{"formula": "Cs2AgCuBr6", "sg": "I4/mmm", "xc": "PET-MAD-S 1.6+D3(BJ) (machine-learned potential)", "volume per atom [A^3/atom]": 30.7}
{"formula": "Ir3 Pb4", "sg": "R-3m, rhombohedral", "xc": "r2SCAN meta-GGA", "volume per atom [A^3/atom]": 22.6}
{"formula": "Ag1 Cs2 F6 Sb1", "sg": "Fm-3m, cubic", "xc": "HSE06 hybrid DFT", "volume per atom [A^3/atom]": 20.4}
{"formula": "Cu8 Ru1", "sg": "I4/mmm, tetragonal", "xc": "MACE-MPA-0 (machine-learned potential)", "volume per atom [A^3/atom]": 12.3}
{"formula": "Ag1 Co2 Cu3", "sg": "P4/mmm, tetragonal", "xc": "PET-OMat-S (machine-learned potential)", "volume per atom [A^3/atom]": 12.6}
{"formula": "C2 Hg1 N2", "sg": "I-42d, tetragonal", "case": "under 2 GPa", "xc": "rev-vdW-DF2", "volume per atom [A^3/atom]": 18.1, "experiment": "C2 Hg1 N2 (I-42d) at ambient pressure: volume 20.90 Å³/atom (diffraction)"}
{"formula": "Nb1 O10 Ta3", "sg": "Cm, monoclinic", "case": "-0.8% (001) biaxial strain", "xc": "r2SCAN meta-GGA", "volume per atom [A^3/atom]": 13.7}
{"formula": "lutetium sulfide (Lu2S3)", "sg": "Pnma, orthorhombic", "xc": "PET-OMAD-S+D3(BJ) (machine-learned potential)", "volume per atom [A^3/atom]": 18.8}
{"formula": "I1 O6 Sc1 Sn1", "sg": "P312, trigonal", "xc": "MS-B86bl", "volume per atom [A^3/atom]": 12.7}
{"formula": "Ga1 In6 Sb7", "sg": "R3, rhombohedral", "xc": "HISS", "volume per atom [A^3/atom]": 33.4}
{"formula": "B2 PdCu", "sg": "Pm-3m, cubic", "xc": "EAM (force field)", "volume per atom [A^3/atom]": 13.7, "experiment": "volume 13.34 Å³/atom (diffraction)"}
{"formula": "Cd1 Ge1 Rb2 Se4", "sg": "I-4, tetragonal", "case": "ordered I-4 structure with 100% unlike-atom pairs", "xc": "r2SCAN meta-GGA", "volume per atom [A^3/atom]": 32.5}
{"formula": "rock-salt nickel oxide", "case": "+0.8% (001) biaxial strain", "xc": "r2SCAN meta-GGA", "remark": "not the ground state", "volume per atom [A^3/atom]": 9.3, "experiment": "unstrained NiO (Fm-3m): volume 9.11 Å³/atom (diffraction)"}
{"formula": "Ce1 Ir3", "sg": "R-3m, rhombohedral", "case": "uniaxial [11-20] strain of -1.6%", "xc": "BEEF-vdW", "volume per atom [A^3/atom]": 18.2, "experiment": "unstrained Ce1 Ir3 (R-3m): volume 17.65 Å³/atom (diffraction)"}
{"formula": "Mg4SnSe5", "sg": "R-3m", "xc": "SevenNet-l3i5 (machine-learned potential)", "volume per atom [A^3/atom]": 22.3}
{"formula": "Ag1 Au1 Cu1 Sn2", "sg": "P3m1, trigonal", "xc": "PET-OMat-S (machine-learned potential)", "volume per atom [A^3/atom]": 21.0}